Zn2STe [P-4m2], +1.2% biaxial strain in the (001) plane by PET-OMat-S (machine-learned potential) => volume 25.0 Å³/atom
layered RhLiO$_2$, uniaxially strained by +0.8% along [11-20] by DFT-PBEsol => longitudinal speed of sound in a polycrystal 5.596 km/s, transverse speed of sound in a polycrystal 2.843 km/s, elastic Debye temperature 450.1 K
Rb [Im-3m], +2.4% biaxial strain in the (111) plane by DFT-PBEsol => resistivity from phonons at 300 K (in the basal plane) 17.50 μΩ cm, resistivity from phonons at 300 K (along c) 15.46 μΩ cm, electron-phonon coupling constant λ 0.197, electrons' mean free path at 300 K 15.99 nm; vs measured: unstrained Rb (bcc, Im-3m): resistivity = 13.1 μΩ cm (298 K), resistivity = 11.54 μΩ cm (273 K)
rocksalt MgSe [Fm-3m] by DFT-PBEsol => bulk modulus 65 GPa; vs measured: bulk modulus = 62.8 GPa (powder, energy-dispersive X-ray diffraction under pressure)
TiRuAgCu [I-4m2] by DFT-PBEsol => elastic constant C33 261.2 GPa, elastic constant C44 93.50 GPa, Drude plasma energy (mean over directions) 2.720 eV, Drude plasma energy (in the basal plane) 2.399 eV, Drude plasma energy (along c) 3.268 eV, resistivity times mean free path, ρλ (mean over directions) 27.35 10⁻¹⁶ Ω m²
B1 SrO, at 6 gigapascals by DFT-PBEsol => Poisson's ratio (Hill average) 0.266, longitudinal speed of sound in a polycrystal 6.237 km/s, transverse speed of sound in a polycrystal 3.520 km/s, elastic Debye temperature 462.8 K; vs measured: SrO (Fm-3m) at ambient pressure: Poisson's ratio = 0.235 (isotropic average of measured elastic constants), transverse speed of sound = 3.49 km/s (240 K, Hill average of single-crystal elastic constants); SrO (rock salt, Fm-3m) at ambient pressure: longitudinal speed of sound = 5.771 km/s (single crystal, 298 K, Hill average from single-crystal constants, ultrasonic pulse), Debye temperature = 437.8 K (298 K, from elastic constants, Hill average of single-crystal elastic constants, ultrasonic pulse)
Sc2GaAlN4 [R3m] by DFT-PBEsol => bulk modulus 225 GPa
bcc Ta, -1.5% (001) biaxial strain by DFT-r2SCAN => resistivity from phonons at 300 K (in the basal plane) 13.62 μΩ cm, resistivity from phonons at 300 K (along c) 14.49 μΩ cm, electron-phonon coupling constant λ 1.011, electrons' mean free path at 300 K 3.442 nm; vs measured: unstrained Ta (Im-3m): resistivity = 13.1 μΩ cm (293 K), electron–phonon coupling constant = 0.67 (by McMillan's formula, inverted McMillan formula from Tc and the Debye temperature); unstrained Ta (bcc, Im-3m): resistivity = 13.1 μΩ cm
bcc Mo by DFT-PBEsol => bulk modulus 282 GPa; vs measured: bulk modulus = 266 GPa (isothermal, piston-cylinder compression)
trigonal MoNbCSi [P3m1] by DFT-r2SCAN (remark: doubtful) => phonon-limited resistivity at 300 K 133.2 μΩ cm
trigonal CdBeSSe [P3m1], -2.25% (0001) biaxial strain by revPBE => mean electron effective mass 0.16 m_e
half-Heusler NiTiSi, at 10 gigapascals by PET-OMat-S (machine-learned potential) => volume 13.6 Å³/atom; vs measured: NiTiSi (Pnma) at ambient pressure: volume = 13.19 Å³/atom (diffraction)